Computed values

* wurtzite CuI (P63mc): PBE0 calculated min. direct gap 3.439 eV [observed: CuI (zincblende, F-43m): band gap 3.1 eV]
* AgBiS2 (R-3m): revTPSS (remark: doubtful: it includes the strain energy of another functional's geometry) formation enthalpy -0.23 eV/atom [observed: AgBiS2 (phase not stated): formation enthalpy -118.6 kJ/mol (298 K, EMF)]
* delta′-niobium mononitride (P6<sub>3</sub>/mmc, No. 194), +1% biaxial strain in the (0001) plane: GGA-PBE calculated VBM–CBM gap 0.00 eV [observed: unstrained NbN (Fm-3m): band gap 0 eV (a metal, no gap)]
* AlBAs<sub>2</sub> (P-4m2, No. 115), -1% biaxial strain in the (001) plane: GW (G0W0 from PBE) calculated min. direct gap 1.303 eV
* diamond cubic elemental silicon (Fd-3m, No. 227), at 2 GPa: PET-OMAD-S (machine-learned potential) volume per atom 19.6 Å3/atom [observed: Si (Fd-3m) at ambient pressure: volume 20.02 Å³/atom (diffraction)]
* CaZn2P2 (P-3m1): GGA-PBEsol (remark: without LO-TO splitting) highest Γ-point phonon frequency 298 cm^-1
* LiRuGa<sub>2</sub> (Fm-3m, No. 225): PET-OMAD-S (machine-learned potential) G<sub>VRH</sub> 37.36 GPa, E<sub>VRH</sub> 101.4 GPa, C<sub>11</sub> 131.5 GPa, C<sub>12</sub> 111.4 GPa, C<sub>44</sub> 82.44 GPa, ν (Hill average) 0.357
* Cu (Fm-3m), +1.5% biaxial strain in the (001) plane: RPBE volume per atom 12.5 Å3/atom [observed: unstrained Cu (Fm-3m): volume 11.81 Å³/atom (diffraction)]
* periclase (magnesia), +2% biaxial strain in the (110) plane, other dimensions held: PBE0@PBE calculated min. direct gap 6.713 eV [observed: unstrained MgO (magnesia, Fm-3m): band gap 7.8 eV]
* BeCdSSe (P3m1, No. 156): optB86b-vdW volume per atom 21.0 Å3/atom
* Ta<sub>2</sub>NbC<sub>3</sub> (I4/mmm, No. 139): r²SCAN softest optical mode frequency at q = 0 (negative if unstable) 137.0 cm^-1
* K<sub>4</sub>ZnAs<sub>2</sub> (R-3m, No. 166), at 1 GPa: r²SCAN unit cell dimension a 5.625 Å, c-axis lattice parameter 26.47 Å, density 2.552 g/cm^3, nearest-neighbor distance averaged over all atoms 2.871 Å, shortest K–neighbor distance in the first coordination shell 3.249 Å, maximum distance from K to its first-shell neighbors 3.933 Å [observed: K4ZnAs2 (R-3m) at ambient pressure: a = 5.753, c = 26.866 Å (293 K, diffraction structure refinement)]
* GaAl<sub>2</sub>P<sub>3</sub> (I-4m2, No. 119): r2SCAN+D3(BJ) volume per atom 20.3 Å3/atom
* TaGaN<sub>2</sub> (P3m1, No. 156), on the lattice of TaAlN2: r2SCAN+D3(BJ)-ATM calculated VBM–CBM gap 0.00 eV
* ferroselite (iron diselenide), +1% uniaxial strain along [001]: PET-OMat-S (machine-learned potential) lattice thermal conductivity (κ<sub>xx</sub> + κ<sub>yy</sub> + κ<sub>zz</sub>)/3 at 300 K 25.54 W/m·K, directionally averaged lattice thermal conductivity at 300 K without isotope scattering 30.58 W/m·K [observed: unstrained FeSe2 (Pnnm): thermal conductivity 7.96 W/(m K) (polycrystal, 99.7% dense, 300 K, less the electrons' part, laser flash)]
* TaMo<sub>2</sub>CN<sub>2</sub> (P3m1, No. 156): GGA-PBEsol K<sub>0</sub> 366 GPa